With LDA, we obtain for rhombohedral MgSnN₂ (R3m, No. 160) a volume of 13.7 Å³/atom. Calculations on Hf2MoWO10 (Pm) with r²SCAN yield a volume of 16.8 Å³/atom. Calculations on tetragonal MgCdO₂ (P4/mmm, No. 123) with GGA-PBE yield a volume of 11.9 Å³/atom. Calculations on orthorhombic TiSiO₄ (Cmmm, No. 65) with SevenNet-l3i5 (machine-learned potential) yield a volume of 9.3 Å³/atom. Calculations on monoclinic Li₂ZnSi₂O₆ (P2, No. 3) with RPBE (remark: doubtful) yield a volume of 13.2 Å³/atom. Calculations on tetragonal ZrTi₃Li₄ (I4mm, No. 107) with PW91 yield a volume of 19.1 Å³/atom. As measured, CdGeP2 (I-42d) has a volume of 22.15 Å³/atom (diffraction). Calculations on chalcopyrite CdGeP₂ (I4̄2d, No. 122) with r²SCAN yield a volume of 22.5 Å³/atom. Calculations on trigonal TaMoN₂ (P3̄m1, No. 164) with GGA-PBEsol yield a volume of 10.2 Å³/atom. Measurements on ZrGeO4 (I41/a) find a volume of 10.41 Å³/atom (diffraction). Calculations on ZrGeO4 (P21/c) with rigid-ion Morse (force field) yield a volume of 10.2 Å³/atom. With optB88-vdW, we obtain for trigonal ZrAsBr (P3m1, No. 156) a volume of 26.8 Å³/atom. With PET-OMAD-S+D3(BJ) (machine-learned potential), we obtain for monoclinic Bi₄SeS₅ (Pm, No. 6) a volume of 24.5 Å³/atom. With PET-MAD-S 1.6 (machine-learned potential), we obtain for Cd3Mg5S5Se3 (Cm) a volume of 24.9 Å³/atom. With r²SCAN, we obtain for hexagonal Mg₄AsBr₄Cl (P6̄, No. 174) a volume of 27.6 Å³/atom. With PBE+D3(BJ), we obtain for monoclinic Nb₂Br₅Cl₃ (Cm, No. 8) a volume of 27.3 Å³/atom. With PET-MAD-S 1.6 (machine-learned potential), we obtain for hexagonal ZrNbN₂ (P6̄m2, No. 187) a volume of 11.3 Å³/atom. With GGA-PBE, we obtain for AlGa3Sb4 (P-43m) a volume of 30.1 Å³/atom.